[DFT (r2SCAN)] Mn6Co5Ge (Cmmm): lowest optical phonon at the zone centre (negative if imaginary) = 108.3 cm⁻¹
[DFT (r2SCAN)] Co4Ni5 (I4/mmm), (100) surface, 14.7 Å film: density of states within about 0.2 eV of the Fermi level = 0.939 states/eV per atom, spin polarisation near the Fermi level = -71.72 %, largest spin moment on one atom = 2.115 μB
[DFT (r2SCAN)] LaNiCu2 (R3m), neutral vacancy on the Cu sublattice (6-fold site), 32-atom cell: mean outward shift of the defect site's first shell of neighbours = -0.045 Å, largest shift of a host atom = 0.054 Å
[SevenNet-0+D3(BJ) (machine-learned potential)] sodium trithiophosphate (Cmc2_1), neutral H interstitial, 32-atom cell, from the pure elements: formation energy = 0.10 eV
[DFT-LDA] YIr4Ga6 (001) surface (I-42m), 13.8 Å film: work function = 4.60 eV
[DFT (PBEsol)] SrCo4Ge6, (001) film, about 8 Å thick (on the ordered crystal's own axes), with Pb for the outermost Ge: density of states within about 0.2 eV of the Fermi level = 0.534 states/eV per atom
[DFT (r2SCAN)] stannite-type copper cadmium tin selenide: lattice constant a = 5.859 Å, lattice constant c = 11.46 Å; vs measured: a = 5.832 Å (tetragonal)
[DFT (PBEsol)] Ta2V4FeIr (Pm): longitudinal speed of sound in a polycrystal = 5.730 km/s, transverse speed of sound in a polycrystal = 3.094 km/s, elastic Debye temperature = 427.0 K
[HSE12] NiCu2Sn4 (010) surface (C2/m), 10.3 Å film: theoretical band gap = 0.00 eV
[r2SCAN+D3(BJ)-ATM] Zr2AuAl2 (C2/m), Ga substituting for Au, 1 in 6: substitution energy = 0.12 eV
[hybrid DFT (HSE06)] Ga4NP2Sb (Pmm2), neutral vacancy on the Ga sublattice (next to 4 P), 32-atom cell, from the pure elements (remark: doubtful: it includes the strain energy of another functional's geometry): formation energy = 3.44 eV
[SOGGA11] Ti2Co3Sn2 (R3m), Pd substituting for Co (site 3 of 3), 1 in 12: density of states within about 0.4 eV of the Fermi level = 0.599 states/eV per atom, spin polarisation near the Fermi level = 30.69 %, net spin moment of the cell = 4.936 μB, largest spin moment on one atom = 0.786 μB
[r2SCAN+SOC] BaCuBiSe3 (010) surface (P2_1/m), 10.4 Å film: electron affinity = 3.66 eV
[DFT (r2SCAN)] Sc2IrO6 (P4_2/mnm): density of states within about 0.4 eV of the Fermi level = 0.585 states/eV per atom
[MS1] Rh4Cu5 (I4/mmm), neutral Cu vacancy (next to 4 Cu and 8 Rh), 27-atom cell: density of states within about 0.4 eV of the Fermi level = 1.086 states/eV per atom
[DFT (PBEsol)] Fe3CoPtNi3 (Fmmm), neutral vacancy on the Pt sublattice, 32-atom cell, from the pure elements: formation energy = 2.49 eV
[hybrid DFT (HSE06)] SrCaAg2As2 (11-20) surface (P-3m1), 11.1 Å film: ionization energy = 4.00 eV
[DFT (PBEsol)] BaPdSn (P2_13) (remark: without LO-TO splitting): highest zone-center phonon = 213 cm⁻¹
[DFT (r2SCAN)] TiNi3Si8 (C2/m), substitutional Sb on the Si site (site 2 of 4), 1 in 24: lattice constant a = 6.504 Å, lattice constant b = 3.756 Å, lattice constant c = 14.15 Å, mean distance from the doped site to its 10 nearest neighbours = 2.695 Å, change in volume per atom = 3.079 %
[hybrid DFT (HSE06)] SnSiGe2 (P3m1): theoretical gap between filled and empty levels = 0.072 eV
[SOGGA] B20 cobalt monosilicide, substitutional Fe on the Si site, 1 in 16 (remark: doubtful: the moment doesn't fit the electron count, so bands are partly filled on this k-mesh): net spin moment of the cell = 4.671 μB, largest spin moment on one atom = 2.779 μB
[PET-OMat-S (machine-learned potential)] MgCd2S3 (P3m1), neutral Cd vacancy (site 1 of 2), 24-atom cell, from the pure elements: formation energy = 4.04 eV
[BEEF-vdW] Co2Al3Ga (Pn-3m): formation energy = -0.23 eV per atom
[DFT (PBEsol)] Y2Pd4Ga3Ge (P-4m2), neutral Pd-on-Ga antisite (4-fold site), 30-atom cell, from the pure elements: formation energy = 0.52 eV
[MACE-MPA-0 (machine-learned potential)] Pb3SnSe2Te2 (P1), substitutional Bi on the Te site (next to 4 Pb and 2 Sn), 1 in 8: substitution energy = 1.20 eV
[DFT-LDA] HfGa3 (Fmmm): volume = 16.2 Å³ per atom; vs measured: HfGa3 (I4/mmm): volume = 17.01 Å³/atom (diffraction)
[hybrid DFT (HSE06)] InSiTe3 (P-31m), Pt substituting for Si, 1 in 6: theoretical gap between filled and empty levels = 0.000 eV
[hybrid DFT (HSE06)] Al6BP7 (R3m), substitutional As on the P site (site 4 of 7), 1 in 21: theoretical widest gap near the Fermi level = 1.830 eV, theoretical gap between filled and empty levels = 1.830 eV
[r2SCAN+SOC] Sr3Ta4O12 (Im-3), substitutional Ca on the Sr site, 1 in 6: density of states within about 0.4 eV of the Fermi level = 0.169 states/eV per atom
[hybrid DFT (HSE06)] MgZnMo2N4 (P-3m1): theoretical widest gap near the Fermi level = 1.390 eV, theoretical gap between filled and empty levels = 1.390 eV
[DFT (PBEsol)] SrPdIn (001) surface (Pnma), 4.2 Å film: work function = 2.57 eV
[DFT (PBEsol)] SrCa3Zn8 (Cm), neutral N interstitial, 36-atom cell: density of states within about 0.4 eV of the Fermi level = 0.497 states/eV per atom